CaMnSi in P4/nmm
functional: HSE06
calculated band gap: 0.41 eV

K2MnSe6Zr2 in C2/m
functional: HSE06
calculated band gap: 1.78 eV

C3H10NO5P in P21/c
functional: HSE06
calculated band gap: 6.72 eV

ordered Zr0.5Ti0.5O2 in P21/c
functional: HSE06
calculated band gap: 3.71 eV
lab value: Zr0.5Ti0.5O2 (alloy, Pbcn): band gap = 3.65 eV (diffuse reflectance at room temperature)

FeNbO4 in C2/m
functional: r2SCAN+U
calculated band gap: 2.71 eV
lab value: FeNbO4 (alloy, Pbcn): band gap = 2.08 eV (photoelectrochemical spectral response)

C6H8KN5O2 in C2/c
functional: HSE06
calculated band gap: 4.75 eV

KSe2SnTl in C2/m
functional: HSE06
calculated band gap: 1.37 eV

Cr3NiO24S6 in R3
functional: HSE06
calculated band gap: 1.03 eV

K4Ge2O[B4O8(OH)]2 in C2/c
functional: HSE06
calculated band gap: 6.24 eV

BaOSZn in Cmcm
functional: GW (G0W0 from r2SCAN)
calculated band gap: 3.98 eV
lab value: optical gap = 3.9 eV (give or take 0.3, at an unstated temperature, by diffuse-reflectance spectroscopy)

Ag3AuSe2 in I4132
functional: HSE06
calculated band gap: 0.89 eV
lab value: band gap = 0.9 eV (powder, diffuse reflectance)

Br2CsRe3Se4 in P21/c
functional: HSE06
calculated band gap: 2.13 eV

Cu2CdI4 in P-42m
functional: HSE06
calculated band gap: 2.43 eV

MgO3Te in Pnma
functional: HSE06
calculated band gap: 4.66 eV

AgGeRhS4 in Imma
functional: HSE06
calculated band gap: 1.56 eV

Cs3S4V in Pnma
functional: HSE06
calculated band gap: 2.88 eV

PdPt in I41/amd
functional: HSE06
calculated band gap: 0.00 eV

CaGa2O6Sn in R-3
functional: HSE06
calculated band gap: 4.97 eV

HfRb3S8Y3 in R-3m
functional: HSE06
calculated band gap: 2.90 eV

MnN4Th2 in I4/mmm
functional: HSE06
calculated band gap: 0.56 eV

ilmenite-type MnO3V in P-1
functional: HSE06
calculated band gap: 2.67 eV

MgS4Sb2 in C2/m
functional: GW (G0W0 from r2SCAN)
calculated band gap: 2.21 eV

K3In3RuO8 in R-3m
functional: HSE06
calculated band gap: 1.88 eV

Li2MgSi in P-43m
functional: HSE06
calculated band gap: 0.49 eV